Computed values

## ZrTi$_2$MoN$_4$ (space group #160), +1.12% shear, axes [0001] and [1$\bar{1}$00]
PW91 results
near-Fermi-level density of states (DOS, window half-width ≈ 0.2 eV): 0.464 states/eV per atom

## In4GaSbAs4 (space group I4mm)
DFT-PBE results
remark: doubtful
near-Fermi-level density of states (DOS, window half-width ≈ 0.2 eV): 0.459 states/eV per atom

## elemental gallium (Ga) (space group #64), (001) biaxial strain, ε = -1.2%
DFT-PBEsol results
near-Fermi-level density of states (DOS, window half-width ≈ 0.2 eV): 0.199 states/eV per atom
elastic strain energy: 2.062 meV/atom
average in-plane stress (tensile positive): -1.481 GPa

## WMo$_2$ (space group #69), -2% uniaxial deformation along [001]
DFT-PBEsol results
near-Fermi-level density of states (DOS, window half-width ≈ 0.2 eV): 0.543 states/eV per atom
⟨v$_F$⟩: 7.731 10⁵ m/s
elastic strain energy: 6.593 meV/atom
uniaxial stress (+ tensile, − compressive): -6.795 GPa

## ordered Na$_{0.5}$Li$_{0.5}$Sn$_2$As$_2$ (space group #10), (001) biaxial strain, ε$_∥$ = +1.6%, ε$_⊥$ = 0
DFT (r2SCAN) results
near-Fermi-level density of states (DOS, window half-width ≈ 0.2 eV): 0.301 states/eV per atom
elastic strain energy: 4.847 meV/atom
average in-plane stress (tensile positive): 1.825 GPa

## ordered Hf$_{0.6}$Ti$_{0.4}$N (space group #166), (0001) biaxial strain, ε = -2.25%
DFT (r2SCAN) results
near-Fermi-level density of states (DOS, window half-width ≈ 0.2 eV): 0.323 states/eV per atom

## manganese germanium nitride (MnGeN$_2$) (space group #156), (0001) biaxial strain, ε = +2%
DFT-PBEsol results
remark: not the ground state
near-Fermi-level density of states (DOS, window half-width ≈ 0.2 eV): 0.624 states/eV per atom
⟨v$_F$⟩: 2.572 10⁵ m/s
spin polarization around the Fermi energy: -0.59 %
highest spin magnetic moment among all atomic sites: 2.690 μ_B
lab value: unstrained MnGeN2 (phase not stated): ordered moment = 4.8 μB (for Mn, 4.2 K)

## MnPtNi$_6$ (space group #225)
DFT-PBE results
near-Fermi-level density of states (DOS, window half-width ≈ 0.2 eV): 1.175 states/eV per atom
highest spin magnetic moment among all atomic sites: 3.382 μ_B

## PtHg3Se3Te (space group P4/mmm), on the lattice of PtPb3Se3Te
DFT-PBEsol results
remark: doubtful
near-Fermi-level density of states (DOS, window half-width ≈ 0.2 eV): 0.607 states/eV per atom

## NiAs-type molybdenum mononitride (space group #194)
RPBE results
near-Fermi-level density of states (DOS, window half-width ≈ 0.2 eV): 0.467 states/eV per atom
⟨v$_F$⟩: 6.932 10⁵ m/s

## Hf4W (space group P-3m1), at 0.5 GPa
DFT (r2SCAN) results
near-Fermi-level density of states (DOS, window half-width ≈ 0.2 eV): 0.785 states/eV per atom

## ReMoTe4, sheet
optB88-vdW results
near-Fermi-level density of states (DOS, window half-width ≈ 0.2 eV): 0.355 states/eV per atom

## L10 iron platinum, (001) biaxial strain, ε = +1.5%
DFT (LDA) results
near-Fermi-level density of states (DOS, window half-width ≈ 0.2 eV): 0.706 states/eV per atom
⟨v$_F$⟩: 4.688 10⁵ m/s
spin polarization around the Fermi energy: -26.17 %
highest spin magnetic moment among all atomic sites: 2.721 μ_B
elastic strain energy: 6.190 meV/atom
average in-plane stress (tensile positive): 5.020 GPa
lab value: FePt (P4/mmm): ordered moment = 2.8 μB (for Fe, by neutron diffraction, on a bulk sample)

## MnTiPSb (space group #156), under 2 GPa
rSCAN results
near-Fermi-level density of states (DOS, window half-width ≈ 0.2 eV): 0.440 states/eV per atom
⟨v$_F$⟩: 3.549 10⁵ m/s
spin polarization around the Fermi energy: -1.33 %
highest spin magnetic moment among all atomic sites: 3.032 μ_B

## FeBr2, sheet
DFT-PBEsol results
near-Fermi-level density of states (DOS, window half-width ≈ 0.2 eV): 0.851 states/eV per atom
spin polarization around the Fermi energy: -100 %
in-plane ⟨Y$_{2D}$⟩: 38.86 N/m
highest spin magnetic moment among all atomic sites: 3.450 μ_B

## zinc germanium dinitride (ZnGeN$_2$) (space group #187), in the unit cell of ZnSiN$_2$
PBEsol+D3+SOC results
near-Fermi-level density of states (DOS, window half-width ≈ 0.2 eV): 0.274 states/eV per atom
⟨v$_F$⟩: 4.444 10⁵ m/s

## LiAg$_2$H$_6$ (space group #150)
WC results
near-Fermi-level density of states (DOS, window half-width ≈ 0.2 eV): 0.112 states/eV per atom

## Zr$_2$InB (space group #194), +4.5% shear, axes [11$\bar{2}$0] and [1$\bar{1}$00]
rSCAN results
near-Fermi-level density of states (DOS, window half-width ≈ 0.2 eV): 0.597 states/eV per atom

## TaWCSi (space group R3m)
DFT-PBEsol results
near-Fermi-level density of states (DOS, window half-width ≈ 0.2 eV): 0.710 states/eV per atom
⟨v$_F$⟩: 4.288 10⁵ m/s

## Ag$_2$CuAl$_2$ (space group #71), (001) biaxial strain, ε = +0.5%
DFT (r2SCAN) results
near-Fermi-level density of states (DOS, window half-width ≈ 0.2 eV): 0.286 states/eV per atom

## YSc2N3 (space group P-3m1)
DFT (LDA) results
near-Fermi-level density of states (DOS, window half-width ≈ 0.2 eV): 0.031 states/eV per atom

## antiperovskite tetracobalt nitride, in the unit cell of Mn$_4$N
PW91 results
near-Fermi-level density of states (DOS, window half-width ≈ 0.2 eV): 1.321 states/eV per atom
spin polarization around the Fermi energy: -79.27 %
highest spin magnetic moment among all atomic sites: 1.899 μ_B
lab value: Co4N (Pm-3m): ordered moment = 1.75 μB (film, for Co, 17 K, polarised neutron reflectivity at 0.5 T)

## NiAs-type titanium monoarsenide (space group #194), (0001) biaxial strain, ε$_∥$ = +1.6%, ε$_⊥$ = 0
DFT-PBEsol results
near-Fermi-level density of states (DOS, window half-width ≈ 0.2 eV): 0.809 states/eV per atom
⟨v$_F$⟩: 2.957 10⁵ m/s
elastic strain energy: 5.431 meV/atom
average in-plane stress (tensile positive): 3.862 GPa

## CuZnO2 (space group P4/nmm)
DFT-PBEsol results
near-Fermi-level density of states (DOS, window half-width ≈ 0.2 eV): 0.308 states/eV per atom